DFT results

NdNiSb2 (P4/nmm); r²SCAN; volume per atom 23.6 Å^3/atom
intermetallic LuY2Pt (#62); r²SCAN; volume per atom 27.2 Å^3/atom
potassium copper arsenide (K3Cu3As2) (#166); r2SCAN+rVV10; volume per atom 23.8 Å^3/atom
PbTiF6 (R-3); r²SCAN; volume per atom 13.0 Å^3/atom
PbZrO3 (Ima2); PBEsol; volume per atom 14.1 Å^3/atom; vs lab value: PbZrO3 (Pbam): volume = 14.25 Å³/atom (300 K, diffraction)
MnP-type WP (Pnma); PBE; volume per atom 14.7 Å^3/atom; vs lab value: volume = 14.39 Å³/atom (diffraction)
copper zinc telluride (CuZnTe2) (#122); PBE; volume per atom 27.5 Å^3/atom
calcium hydrogen phosphate (CaHPO4) (#5); r²SCAN; volume per atom 10.9 Å^3/atom; vs lab value: CaHPO4 (P1): volume = 11.05 Å³/atom (diffraction)
KBeP (P4/nmm); r2SCAN+rVV10; volume per atom 19.2 Å^3/atom
Br2FK (#187); r²SCAN; volume per atom 31.6 Å^3/atom
intermetallic LaRhIn2 (#63); r²SCAN; volume per atom 23.2 Å^3/atom; vs lab value: volume = 22.85 Å³/atom (diffraction)
BaAu (P-6m2); PBE; volume per atom 37.9 Å^3/atom; vs lab value: BaAu (Pnma): volume = 32.83 Å³/atom (diffraction)
intermetallic NiRhBi6 (#26); r²SCAN; volume per atom 27.8 Å^3/atom
Ni4Tl2As3 (R3m); r²SCAN; volume per atom 16.9 Å^3/atom
Mg4Cu3As4 (P-42m); r²SCAN; volume per atom 17.3 Å^3/atom
INbO6 (#14); r2SCAN+D4; volume per atom 12.4 Å^3/atom